crystal & space group & system & method & result & experiment \\
\hline
BaSrTi2O6 & P4/mmm & - & DFT (PBEsol) & theoretical band gap 1.76 eV & BaSrTi2O6 (alloy, Pm-3m): band gap 3.46 eV (film, optical absorption edge) \\
ordered Hf0.5Zr0.5N & P4/mmm & - & PET-OMat-S (machine-learned potential) & shear modulus (Hill average) 131.7 GPa; Young's modulus (Hill average) 335.4 GPa; energy of mixing from ZrN and HfN in the Fm-3m structure 1.505 meV/atom; Poisson's ratio (Hill average) 0.274; longitudinal speed of sound in a polycrystal 6.374 km/s; transverse speed of sound in a polycrystal 3.559 km/s & - \\
ferroelectric NaNO2 & - & (110) facet, d_slab = 9.1 Å & r2SCAN meta-GGA & theoretical smallest direct gap 2.909 eV & bulk NaNO2 (Imm2): optical gap 3.14 eV (293 K) \\
alpha-quartz SiO2 & - & (0001) facet, d_slab = 5.5 Å & HSE06@PBE & electron affinity 4.12 eV & SiO2 (phase not stated): electron affinity 0.9 eV \\